First-principles data

W₂Mo₂CrC₅ (Pm, monoclinic), Amm2 atomic arrangement with 0% mixed pairs by GGA-PBEsol => theoretical band gap E_g 0.00 eV
Li2Si3O7 (Pbcm), -1.6% uniaxial strain along [100] by HSE => theoretical band gap E_g 7.20 eV
PdWS₂Se₂ (P3̄m1, trigonal) by HSE => theoretical band gap E_g 0.00 eV
GaSiSbN4 (R3) by DD-RSH-CAM => theoretical band gap E_g 3.54 eV
CaMg₅Se₆ (C2/m, monoclinic), -0.8% isotropic strain within the (100) plane by GLLB-SC => theoretical band gap E_g 4.40 eV
Sn4Pb2S3Te3 (Pm) by HSE => theoretical band gap E_g 0.28 eV
InSb₃S₂Te₄ (Pm, monoclinic), +1% isotropic strain within the (001) plane by GW (G0W0 from HSE06) => theoretical band gap E_g 0.60 eV
NiCo2HfO6 (R3), +2.4% biaxial strain in the (0001) plane, other dimensions held by HSE => theoretical band gap E_g 2.76 eV
Fe₂Co₉Cu (P4/mmm, tetragonal) by LDA => theoretical band gap E_g 0.00 eV
α-Al₄SiC₄, pressurized to 4.5 GPa by GLLB-SC => theoretical band gap E_g 2.37 eV; vs expt.: Al4SiC4 (hexagonal, P63mc) at ambient pressure: band gap = 2.4 eV (single crystal, UV-Vis-NIR transmittance)
Ga₅P₂AsSb₂ (I4̄m2, tetragonal), -3% isotropic strain within the (001) plane by HSE => theoretical band gap E_g 1.09 eV
InGe₂Te₃ (Immm, orthorhombic), +1.5% isotropic strain within the (001) plane by HISS+SOC => theoretical band gap E_g 0.00 eV
Nb₃W₂Mo₃ (Immm, orthorhombic) by HSE => theoretical band gap E_g 0.00 eV
PbCd3SeTe3 (Pmm2) by GGA-PBEsol => theoretical band gap E_g 0.99 eV
MgHgZn₂Te₄ (Amm2, orthorhombic), +1% isotropic strain within the (010) plane by MN12-SX => theoretical band gap E_g 1.28 eV
ScPb₂TaO₆ (P4/mcc, tetragonal) by TASK => theoretical band gap E_g 3.48 eV
W₂IrAg (Pmm2, orthorhombic), pressurized to 4 GPa by rev-vdW-DF2 => theoretical band gap E_g 0.00 eV
MnCoPd2Ni2 (P2/m), -1.5% uniaxial strain along [010] by HISS (remark: doubtful: the cell isn't fully relaxed) => theoretical band gap E_g 0.00 eV
rhombohedral Al4C3 (R-3m), +2.25% shear strain between [0001] and [11-20] by DD-RSH-CAM => theoretical band gap E_g 2.26 eV; vs expt.: unstrained Al4C3 (R-3m): band gap = 3.0 eV (approximate value)
LiLa₂FeO₆ (R3̄, rhombohedral), -1.5% uniaxial deformation along [0001] by PBEsol+SOC (remark: not the ground state) => theoretical band gap E_g 0.50 eV
B20 CoSi (P213) by N12 => theoretical band gap E_g 0.00 eV
Li₇TaO₆ (R3, rhombohedral), strained +1.5% in shear between [112̄0] and [11̄00] by DD-r²SCANH => theoretical band gap E_g 7.58 eV
CdAl₂O₄ (cadmium aluminate) (Imma, orthorhombic), +4.5% isotropic strain within the (001) plane by HSE => theoretical band gap E_g 3.40 eV
MgPt2Ni (P4/mmm), spins ferromagnetic by HSE => theoretical band gap E_g 0.00 eV